{"compound": "wurtzite ZnS", "method": "PBE", "mean atomic volume [Å³ per atom]": 20.2, "measured": "volume = 19.81 Å³/atom (diffraction)"}